{"compound": "fluorite titania", "method": "HSE06+SOC", "calculated band gap [eV]": 2.64, "experimental value": "TiO2 (anatase, I41/amd): band gap = 3.2 eV"}
{"compound": "ordered Sn₀.₇₅Si₀.₂₅O₂", "space_group": "R-3, No. 148", "method": "mBJ", "calculated band gap [eV]": 2.68}
{"compound": "PdAg₂ZnAl₄", "space_group": "Amm2, No. 38", "system": "+1.6% (010) biaxial strain", "method": "PBEsol", "first-shell Ag bond distance (max.) [Å]": 2.982, "strain perpendicular to the (010) plane [%]": -1.846}
{"compound": "Sr₂SnTiO₆", "space_group": "I4/m, No. 87", "method": "optB88-vdW", "calculated Eg^dir [eV]": 3.079}
{"compound": "Ni₃Pt", "space_group": "R-3m, No. 166", "system": "fixed Ni₃Fe cell", "method": "PBEsol", "calculated band gap [eV]": 0.00}
{"compound": "Mn₂Ni₄ZnGe", "space_group": "C2/m, No. 12", "system": "uniaxial [001] strain of +1.2%", "method": "PBEsol", "unit-cell parameter a [Å]": 7.625, "cell length b [Å]": 3.721, "unit-cell edge length c [Å]": 7.499, "calculated density [g/cm³]": 8.656, "average nearest-neighbour interatomic distance [Å]": 2.480, "shortest center-to-vertex distance in the Mn coordination polyhedron [Å]": 2.473}
{"compound": "ordered CdSe₀.₈Te₀.₂", "space_group": "Imm2, No. 44", "method": "HSE06", "calculated band gap [eV]": 1.31, "experimental value": "CdSe0.8Te0.2 (alloy, P63mc): band gap = 1.56 eV (film, optical absorption)"}
{"compound": "Pt2Pd2GeSi3", "space_group": "Pm", "system": "-1.2% uniaxial strain along [100]", "method": "r2SCAN", "mean atomic volume [Å³/atom]": 15.2}
{"compound": "NiClBr", "system": "sheet", "method": "PBEsol", "remark": "doubtful", "CBM depth below vacuum [eV]": 5.05}
{"compound": "HfVSe₄", "system": "sheet, fixed HfVS₄ cell", "method": "PBEsol", "average nearest-neighbour interatomic distance [Å]": 2.520, "vertical distance between the top and bottom atoms [Å]": 3.332, "avg. NN distance at the Se site (3 neighbors) [Å]": 2.554}
{"compound": "diamond (carbon)", "system": "uniaxial [001] strain of +3%", "method": "non-SCC DFTB (tight binding)", "mean atomic volume [Å³/atom]": 5.8, "experimental value": "unstrained C (Fd-3m): volume = 5.67 Å³/atom (303 K, diffraction)"}
{"compound": "ZrNbMoN3", "space_group": "P21/m", "system": "+2% uniaxial strain along [001], other dimensions held", "method": "MACE-MPA-0 (machine-learned potential)", "remark": "doubtful: it relaxed to a cell whose proportions differ from the given one's by over 8%", "strain energy Es [meV per atom]": 5.765, "uniaxial stress σ (positive in tension) [GPa]": 8.123}
{"compound": "copper indium oxide (CuInO₂)", "space_group": "P4mm, No. 99", "system": "at 3 GPa", "method": "PBE", "mean atomic volume [Å³/atom]": 12.3, "experimental value": "CuInO2 (R-3m) at ambient pressure: volume = 13.60 Å³/atom (diffraction)"}
{"compound": "NiAl₂B₆", "space_group": "R-3m, No. 166", "method": "MACE-MPA-0 (machine-learned potential)", "wavenumber of the lowest-lying optical phonon at the Brillouin zone centre (negative if imaginary) [cm^-1]": 68.01}
{"compound": "NbZrCN", "space_group": "R3m", "method": "PBE", "calculated density [g/cm³]": 7.408, "average nearest-neighbour interatomic distance [Å]": 2.251, "unit-cell parameter a [Å]": 3.212, "unit-cell edge length c [Å]": 15.81, "avg. NN distance at the Nb site (6 neighbors) [Å]": 2.249}
{"compound": "HfZrTi2O8", "space_group": "C222", "system": "+1.5% uniaxial strain along [010]", "method": "PBE", "calculated band gap [eV]": 2.26}